First-principles data

MACE-MPA-0 (machine-learned potential) predicts that CdAl4P4Te (space group R3m, no. 160) has an elastic constant C44 of 18.80 GPa, a Poisson's ratio (Hill average) of 0.345, a longitudinal speed of sound in a polycrystal of 5.838 km/s, a transverse speed of sound in a polycrystal of 2.840 km/s and an elastic Debye temperature of 333.9 K.
DFT-r2SCAN predicts that Al5As2Sb3 (space group I-4m2) (remark: without LO-TO splitting) has a highest zone-center phonon of 360 cm-1.
MACE-MPA-0 (machine-learned potential) predicts that MgAl2TiO6 (space group R3, no. 146) (remark: without LO-TO splitting) has a highest zone-center phonon of 703 cm-1.
DFT-HSE06 gives Ni3CuAl2 (space group P4/mmm, no. 123) a formation energy of -0.48 eV/atom.
rVV10 gives B2S2O9 (space group C2, no. 5) a volume of 10.8 Å³/atom.
PET-OMat-S (machine-learned potential) predicts that HfTiTaSn (space group P4mm, no. 99) has a shear modulus (Hill average) of 47.21 GPa, a Young's modulus (Hill average) of 125.8 GPa, an elastic constant C11 of 155.8 GPa, an elastic constant C12 of 122.6 GPa, an elastic constant C13 of 98.65 GPa and an elastic constant C33 of 177.6 GPa.
DFT-r2SCAN predicts that Hf3NbRu2 (space group I-4m2, no. 119) has a computed band gap of 0.00 eV.
optB88-vdW predicts that Ba2AlNbO6 (space group Fm-3m) (-2.4% uniaxial strain along [111]) has a computed smallest direct gap of 2.875 eV.
DFT-PBEsol gives LaB2C2 (space group P4/mbm) a volume of 11.3 Å³/atom. When LaB2C2 (P4/mbm) is measured, the volume is 11.55 Å³/atom (diffraction).
DFT-HSE06 predicts that Nb2PtAu (space group P4/mmm, no. 123) (remark: doubtful) has a density of states within about 0.2 eV of the Fermi level of 0.419 states/eV per atom and a mean Fermi velocity of 5.351 10⁵ m/s.
DFT-HSE06 gives NaLiTe (space group P-62m, no. 189) a computed band gap of 3.15 eV.
MS-PBEl gives Mg2ZnAl (space group P6_3/mmc, no. 194) (remark: doubtful: it includes the strain energy of another functional's geometry) a formation energy of 0.04 eV/atom.
DFT-r2SCAN gives reidite (ZrSiO4) (space group I41/a) (+1.6% biaxial strain in the (001) plane) a computed smallest direct gap of 4.661 eV.
PBEsol+DMFT predicts that Sr3PdAs4 (space group Immm, no. 71) has a largest lasting moment of a d shell in the paramagnet of 0.003 μB, a largest instantaneous moment of a d shell of 0.722 μB and a mass enhancement of the quasiparticles of 1.010.
DFT-HSE06 gives CaHfGa (space group P4/nmm) a volume of 25.8 Å³/atom.
SevenNet-l3i5 (machine-learned potential) gives LaLu2Cu (space group P4mm, no. 99) a volume of 27.0 Å³/atom.
DFT-PBEsol predicts that Ga4AlP2Sb3 (space group Cm) has a volume of 24.9 Å³/atom.
rev-vdW-DF2 gives Zr2AlC (space group R3m, no. 160) a density of states within about 0.4 eV of the Fermi level of 0.481 states/eV per atom.
DFT-PBEsol predicts that SrHOBr (space group P3m1, no. 156) has a static dielectric constant of 8.7.
OFR2 gives MgLa2Ag (space group Fm-3m, no. 225) a density of states within about 0.2 eV of the Fermi level of 1.240 states/eV per atom and a mean Fermi velocity of 2.914 10⁵ m/s.
DFT-HSE06 predicts that NbRuIrCo (space group Pmmm, no. 47) (remark: without LO-TO splitting) has a highest zone-center phonon of 229 cm-1.
DFT-PBEsol gives Nb6VAl (space group Cmmm, no. 65) a density of states within about 0.2 eV of the Fermi level of 1.122 states/eV per atom, a shear modulus (Hill average) of 48.14 GPa, a Young's modulus (Hill average) of 132.3 GPa, a Poisson's ratio (Hill average) of 0.374, a longitudinal speed of sound in a polycrystal of 5.503 km/s and a transverse speed of sound in a polycrystal of 2.471 km/s.
DFT-HSE06 predicts that Pd2NiGa (space group P4/mmm, no. 123) has a density of states within about 0.2 eV of the Fermi level of 0.430 states/eV per atom, a spin polarisation near the Fermi level of -52.86 %, a shear modulus (Hill average) of 68.54 GPa, a Young's modulus (Hill average) of 180.6 GPa, an elastic constant C11 of 243.6 GPa and an elastic constant C12 of 124.8 GPa.
PET-OMAD-S (machine-learned potential) predicts that InAl2GaP2Sb2 (space group Pm, no. 6) has a bulk modulus of 60 GPa.